Calculated properties

Crystal & Space group & Case & Method & Remark & Result & experiment \\
\hline
cubic ordered PbHf₀.₅Zr₀.₅O₃ & Fm3̄m, #225 & - & AM05 & - & computed VBM–CBM gap 2.36 eV & - \\
rhombohedral ZnInPSe & R3m, #160 & - & GGA-PBEsol & - & second-order elastic constant C33 118.7 GPa; second-order elastic constant C44 25.33 GPa; Poisson's ratio νH in the Hill approximation 0.303; polycrystalline longitudinal elastic wave velocity vl 4.565 km/s; speed of sound (shear waves, polycrystal) 2.427 km/s; θD from elastic constants 280.0 K & - \\
tetragonal Sc₂VPO₈ & I4̄m2, #119 & pressure: 6 GPa & HSE & - & average volume per atom 10.8 Å³ per atom & - \\
trigonal Ga₄AlBAs₆ & P3m1, #156 & (112̄0)-plane biaxial strain: +2%, cell clamped out of plane & HSE & - & computed smallest direct gap 0.576 eV; E_strain 9.924 meV/atom; mean in-plane stress (negative in compression) 3.610 GPa & - \\
C6H21BN3P & Cc & - & HSE06+D3(BJ) & - & average volume per atom 8.1 Å³ per atom & volume = 8.66 Å³/atom (158 K, diffraction) \\
Co2NiCu2Al5 & Cm & - & vdW-DF2 & doubtful: it includes the strain energy of another functional's geometry & formation enthalpy -0.37 eV per atom & - \\
Ca4SnTe5 & I4/mmm & at 3 GPa & r²SCAN & - & average volume per atom 30.6 Å³ per atom & - \\
TaAg2 & Immm & - & HSE & - & computed VBM–CBM gap 0.00 eV & - \\
trigonal RbCoO₆I & P312, #149 & - & TM & - & total magnetic moment per atom 0.11 Bohr magnetons per atom & - \\
trigonal Al₅RhPt₂ & P3m1, #156 & - & MACE-MPA-0 (machine-learned potential) & - & bulk modulus B0 115 GPa & - \\
triclinic Li₂HPS₄ & P1, #1 & - & DFT-LDA & - & computed VBM–CBM gap 2.50 eV & - \\
monoclinic C₇H₄F₂Se & P2₁/m, #11 & - & HSE06+D3 & - & average volume per atom 14.0 Å³ per atom & - \\
rhombohedral In₃Ga₄N₃As₄ & R3m, #160 & - & PET-OMat-S (machine-learned potential) & - & second-order elastic constant C44 21.73 GPa; Poisson's ratio νH in the Hill approximation 0.360; Vickers hardness (empirical model) 3.241 GPa; polycrystalline longitudinal elastic wave velocity vl 4.185 km/s; speed of sound (shear waves, polycrystal) 1.956 km/s; θD from elastic constants 239.9 K & - \\
rhombohedral Na₃LuCl₆ & R3, #146 & - & SCAN & - & mh* (harmonic average over directions) 1.671 m_0 & - \\
cubic BaSrFeSbO₆ & F4̄3m, #216 & - & PBEsol+SOC & - & total magnetic moment per atom 0.50 Bohr magnetons per atom & - \\
monoclinic lithium orthovanadate (Li₃VO₄) & C2/m, #12 & same cell size and shape as Li₃NbO₄ & GGA-PBEsol & - & average distance from each atom to its closest neighbor 1.945 Å; average V-site bond length (6 nearest neighbors) 1.924 Å & - \\
monoclinic Ca₂NiN₂ & C2/m, #12 & +0.5% axial strain in the [010] direction & HSE & doubtful & computed VBM–CBM gap 0.67 eV & - \\
CH4N2O & P21212 & at 0.5 GPa & HSE06+D3(BJ) & without LO-TO splitting & highest phonon wavenumber at q = 0 (without LO–TO splitting) 3645 1/cm & - \\
tetragonal AgAuB₂S₄ & I4̄, #82 & - & vdW-DF-cx & - & computed VBM–CBM gap 1.78 eV & - \\
monoclinic Co₃CuSe₄S₄ & C2/m, #12 & shear strain of +3% between the [010] and [100] directions & PET-MAD-S 1.6 (machine-learned potential) & - & E_strain 1.248 meV/atom; shear stress σs 0.746 GPa & - \\
Ti2V2CN3 & Cmmm & - & PBEsol+DMFT & - & largest persistent d-electron local moment in the paramagnet 0.389 μB; maximum instantaneous local moment of a d shell 1.801 μB; quasi-particle mass in units of the bare band mass 1.456 & - \\
cubic perovskite lithium barium hydride & - & - & GGA-PBEsol & - & static εr 13.9 & - \\
monoclinic Pb₂HgO₂Cl₂ & C2/m, #12 & (010) plane strained biaxially by +1.2% & HSE & - & strong optical absorption onset E_onset at 10 μm⁻¹ 4.073 eV; reflectance at 589 nm 15.02 %; optical constant n at 589 nm 2.265; k at 589 nm 0.000; optical constant n at 193 nm 2.233; k at 193 nm 1.296 & - \\
triclinic LaY₅Sc₂O₁₂ & P1, #1 & pressure: 3 GPa & r²SCAN & - & strong optical absorption onset E_onset at 10 μm⁻¹ 5.468 eV; reflectance at 589 nm 11.50 %; optical constant n at 589 nm 2.026; k at 589 nm 0.000; optical constant n at 193 nm 2.711; k at 193 nm 0.783 & - \\